ScZrTaO$_{6}$ (P4$_{2}$nm, tetragonal), pressure: 5 GPa | DD-RSH-CAM | theoretical energy band gap 5.9 eV
Zr3IrCoNiAl3 (P-6), +1.2% biaxial strain in the (0001) plane | DFT (r2SCAN) | mean density of states in a window of roughly ±0.2 eV centred on E$_{F}$ 0.473 states/eV per atom | mean in-plane stress σ$_{∥}$ (positive = tensile) 1.703 GPa
SnCo$_{2}$SeS$_{2}$ (C2/m, monoclinic) | DFT (r2SCAN) | enthalpy of formation -0.3 eV/atom
CaTiF$_{6}$ (Fm-3m, cubic) | DFT (PBEsol) | volume per atom 17 Å³ per atom [measured: CaTiF6 (R-3m): volume 16.99 Å³/atom (diffraction)]
CH$_{3}$F (P2$_{1}$/c, monoclinic) | DFT (LDA) (remark: doubtful) | hole effective mass m$_{h}$* harmonically averaged over directions 2.720 m_e
Hf3Au3Zn3Al2Ga (P-1) | DFT (r2SCAN) | volume per atom 17 Å³ per atom
MgGa$_{2}$O$_{4}$ (R3m, rhombohedral) | hybrid DFT (HSE06) | theoretical energy band gap 4.3 eV
Hf2VIn (P4/mmm) | PBEsol+DMFT | maximum dynamically screened moment of a d shell in the paramagnetic state 0.899 Bohr magnetons | highest instantaneous on-site magnetic moment of the d electrons 2.022 Bohr magnetons | quasiparticle mass enhancement factor m*/m$_{b}$ 1.597
C9H7Bi3 (P-1) | r2SCAN+D3(BJ) | mean density of states in a window of roughly ±0.4 eV centred on E$_{F}$ 0.130 states/eV per atom
MnPd$_{2}$Co (I4/mmm, tetragonal) | SevenNet-l3i5 (machine-learned potential) | volume per atom 14 Å³ per atom
Nb5W4Cr (P4/mmm) | DFT (PBEsol) | lowest zone-center optical phonon frequency (negative if imaginary) 41.68 1/cm
IrN2 (P21/c), +0.5% uniaxial strain along [010] | MS1 | hole effective mass m$_{h}$* harmonically averaged over directions 0.398 m_e
Fe$_{4}$Pd$_{3}$Ni (I4/mmm, tetragonal), biaxial ε$_{∥}$ = -0.8%, (001) plane | DFT (r2SCAN) | mean density of states in a window of roughly ±0.2 eV centred on E$_{F}$ 0.556 states/eV per atom | spin polarization near E$_{F}$ -54.40 % | highest spin moment of any atom 3.065 Bohr magnetons
KSnBi (P6$_{3}$mc, hexagonal) | DFT (LDA) (remark: without LO-TO splitting) | highest-frequency Γ mode without LO–TO splitting 157 1/cm
AgZnInSe3 (Cm) | DFT (r2SCAN) | lowest zone-center optical phonon frequency (negative if imaginary) 26.47 1/cm
CrSn2 (P6222) | TASK | mean density of states in a window of roughly ±0.2 eV centred on E$_{F}$ 0.473 states/eV per atom | spin polarization near E$_{F}$ 16.10 % | highest spin moment of any atom 4.178 Bohr magnetons
MgMoIr$_{2}$ (P4/mmm, tetragonal) | hybrid DFT (HSE06) | theoretical energy band gap 0.0 eV
Ba$_{2}$Ca$_{2}$Hg$_{4}$BiSb$_{3}$ (Cm, monoclinic) | PET-MAD-S 1.6 (machine-learned potential) | incompressibility 33 GPa
MnIr2Al3 (P4/mmm), -3.6% biaxial strain in the (110) plane | DFT (PBEsol) | out-of-plane strain normal to (110) 2.515 %
ordered Cd$_{0.25}$Hg$_{0.5}$Zn$_{0.25}$Te (I-4, tetragonal), biaxial ε$_{∥}$ = -0.8%, (001) plane | SevenNet-l3i5 (machine-learned potential) | E$_{strain}$ 0.495 meV atom⁻¹ | mean in-plane stress σ$_{∥}$ (positive = tensile) -0.285 GPa
ZrGeO4 (P4/nbm), +1% biaxial strain in the (001) plane | r2SCAN+D3(BJ) | E$_{strain}$ 2.875 meV atom⁻¹ | mean in-plane stress σ$_{∥}$ (positive = tensile) 4.421 GPa
Ta$_{3}$Ni (Pm-3n, cubic), keeping the Ta$_{3}$Pd lattice | PBEsol+DMFT | theoretical energy band gap 0.0 eV
NiPdAuZn$_{3}$ (I4/mmm, tetragonal) | HSEsol | theoretical energy band gap 0.0 eV
NpCuSbO (P4/nmm, tetragonal), shear strain of +3.6% between the [110] and [001] directions | DFT (PBEsol) | net spin moment 0.8 μ_B/atom